With mBJ, we obtain for ordered ScAuSn₀.₅Ge₀.₅ [P-4m2] a computed largest eigenvalue gap in the neighborhood of the Fermi level of 0.317 eV and a computed highest occupied to lowest unoccupied eigenvalue gap of 0.317 eV. Calculations on InAl₃AsBi₃ [Cm] with PET-OMAD-S (machine-learned potential) yield a ΔE_f of 0.02 eV/atom. Calculations on a Mo₂Ta(100) slab [Fmmm] (film 7.9 angstroms in thickness) with r²SCAN+SOC yield a DOS within ~0.2 eV of E_F of 1.059 states/eV per atom. Calculations on the neutral point defect Ga_N in AlGaNAs [P3m1] (36-atom cell, chemical potentials of the pure elements) with PBEsol yield a formation enthalpy of 1.90 eV. Calculations on a FeNi(11-20) slab [P-6m2] (film 7.4 angstroms in thickness) with r²SCAN yield a DOS within ~0.2 eV of E_F of 0.765 states/eV per atom and a maximum local spin moment of 3.138 Bohr magnetons. With PET-OMAD-S (machine-learned potential), we obtain for a sheet of CuSe [P4/nmm] (1 ML) (remark: doubtful: it includes the strain energy of another functional's geometry) a ΔE_f of -0.03 eV/atom. Calculations on a Na₄H₃F(110) slab [P4/mmm] (film 11.8 angstroms in thickness) with PBEsol yield a computed smallest direct gap of 3.492 eV. With WC, we obtain for AuPb4 [Ccce] a DOS within ~0.4 eV of E_F of 0.479 states/eV per atom. Calculations on HfScN2 [P4/mmm] with PBE yield a computed E_g of 0.00 eV. With PBE, we obtain for an ordered Mg₀.₅Zn₀.₅Te(11-20) slab [P3m1] (film 6.7 angstroms in thickness) a computed E_g of 2.28 eV. Calculations on an orthorhombic perovskite RuCaO₃(100) slab (film 8.3 angstroms in thickness) with MACE-MPA-0 (machine-learned potential) yield a surface energy of 1.18 J m-2. Calculations on a TiTa₂C₃(001) slab [Immm] (film 9.4 angstroms in thickness) with PBE yield a mean NN distance of 2.163 angstrom, a slab thickness between the outermost nuclei of 7.836 angstrom and a minimum atomic pair distance r_min of 2.097 angstrom. With LDA, we obtain for SnSSe [P3m1] a computed E_g of 0.42 eV. In experiments on SnSSe (alloy, P-3m1), the band gap is 1.59 eV (nanostructure, diffuse reflectance). With PBEsol, we obtain for a CSi₃(11-20) slab [R3m] (film 8.5 angstroms in thickness) a mean NN distance of 1.995 angstrom, a slab thickness between the outermost nuclei of 7.998 angstrom and a minimum atomic pair distance r_min of 1.823 angstrom. With rev-vdW-DF2, we obtain for a neutral V-on-Te antisite (next to 3 Mo) in MoVTe4 [P-6m2] (24-atom cell) a mean radial shift ⟨Δr⟩ of the defect's first neighbours (negative if inward) of -0.112 angstrom and a maximum displacement of a host atom from its unrelaxed position of 0.116 angstrom. With PBE, we obtain for an Ag₂Sc(110) slab [I4/mmm] (film 12.6 angstroms in thickness) a DOS within ~0.2 eV of E_F of 0.665 states/eV per atom.